DFT results

| formula | space group | case | theory | remark | calculated band gap [eV] | measured |
|---|---|---|---|---|---|---|
| tetragonal YGaSiGe | P4/mmm | - | r2SCAN | - | 0.00 | - |
| hexagonal RbZrBr$_{3}$ | P6$_{3}$/mmc | constrained to the RbTiBr$_{3}$ lattice | M06-SX | - | 0.00 | - |
| orthorhombic IF$_{5}$ | Cmc2$_{1}$ | at p = 1 GPa | GW (G0W0@r²SCAN) | - | 8.62 | - |
| orthorhombic CdSnO$_{2}$ | Pmn2$_{1}$ | - | PBEsol+D3 | - | 0.00 | - |
| cubic Sr$_{2}$ZrTiO$_{6}$ | Fm-3m | - | HSE06 | - | 3.99 | - |
| triclinic C$_{14}$H$_{14}$Cl$_{2}$N$_{2}$OHg | P-1 | constrained to the C$_{14}$H$_{14}$Cl$_{2}$N$_{2}$OZn lattice | M06-2X | - | 5.22 | - |
| tetragonal K$_{2}$CuAuI$_{6}$ | I4/mmm | - | HSE06 | - | 1.07 | - |
| CaWO4 | I41/a | - | BEEF-vdW | - | 4.09 | - |
| cubic GaGeBi$_{2}$ | Fm-3m | - | HSE06 | - | 0.00 | - |
| tetragonal MgAl$_{3}$ | I4/mmm | constrained to the VAl$_{3}$ lattice | HSEsol | - | 0.00 | - |
| orthorhombic Ca$_{2}$Pt$_{2}$Al | Immm | uniaxial [001] strain of +1.5% | HSE06 | - | 0.00 | - |
| rhombohedral ZnIn$_{4}$P$_{4}$Se | R3m | +1.6% equibiaxial strain in (0001) | HSE06 | doubtful: the k-mesh, or the interpolation on it, may be too coarse | 1.29 | - |
| triclinic HgZnSeTe | P1 | ordered, space group P1, 58% unlike pairs | HSE06 | - | 0.88 | - |
| zinc-blende SiGe | - | uniaxial [001] strain of +1% | HSE06 | - | 1.06 | Si0.5Ge0.5 (alloy, amorphous): optical gap 1.43 eV (film, hydrogenated a-Si,Ge:H, about 50 at.% Ge, magnetron sputtered, Tauc plot) |
| BaSrLaTaO6 | Cm | +3% uniaxial strain along [001] | mBJ | - | 4.93 | - |
| hexagonal Kr | P6$_{3}$/mmc | - | TASK | - | 11.44 | Kr (solid, Fm-3m): band gap 11.6 eV (single crystal) |
| tetragonal Ni$_{12}$AlAs$_{3}$ | P4/mmm | - | PBEsol | - | 0.00 | - |
| monoclinic C$_{4}$H$_{6}$As$_{10}$ | P2$_{1}$/c | at p = 0.5 GPa | HSE06+D3(BJ) | - | 0.59 | - |
| PtAuSb2 | P-3m1 | on the lattice of PtAuBi2 | HSE06 | - | 0.00 | - |
| tetradymite (Bi$_{2}$Te$_{2}$S) | - | [1-100]–[0001] shear strain: +4.5% | M06-SX | - | 0.81 | unstrained Bi2Te2S (R-3m): band gap 0.22 eV (polycrystal, from the Seebeck coefficient against temperature) |
| L12 LuGa$_{3}$ | - | constrained to the UGa$_{3}$ lattice | HSE06 | - | 0.00 | unstrained LuGa3 (Pm-3m): band gap 0 eV (a metal, no gap) |
| rhombohedral Ga$_{2}$Al$_{3}$NAs$_{4}$ | R3m | - | r2SCAN | - | 0.00 | - |
| chalcopyrite MgGeAs$_{2}$ | - | at p = 1 GPa | HSE06 | - | 1.64 | - |
| orthorhombic Ba$_{5}$SSe$_{4}$ | Immm | - | MGGAC | - | 2.76 | - |
| trigonal HfSn$_{2}$WSe$_{8}$ | P3m1 | - | rev-vdW-DF2 | - | 0.00 | - |
| monoclinic Rb$_{4}$RuO$_{4}$ | C2/m | - | HSE06 | - | 1.95 | - |
| orthorhombic V$_{2}$Au$_{2}$Al$_{3}$Ga | Fmmm | - | PBEsol+DMFT | - | 0.00 | - |
| monoclinic Mn$_{8}$P$_{2}$Sb$_{5}$As | Cm | - | HISS | - | 0.00 | - |
| trigonal SnSeTe | P3m1 | - | LDA | - | 0.00 | - |
| orthorhombic AgF$_{2}$ | Cmce | - | HSE06+D3(BJ) | doubtful: a missing or small moment may come from starting with too little spin, or none | 0.00 | AgF2 (alpha-AgF2, Pbca): band gap 2.2 eV (ceramic, spectroscopic ellipsometry) |
| monoclinic YScO$_{4}$ | Cm | +1% equibiaxial strain in (001) | HSE06 | - | 5.40 | - |
| tetragonal Ba$_{2}$LuWO$_{6}$ | P4/mmm | +2% [100] uniaxial strain, lateral dimensions fixed | PBEsol | - | 0.00 | - |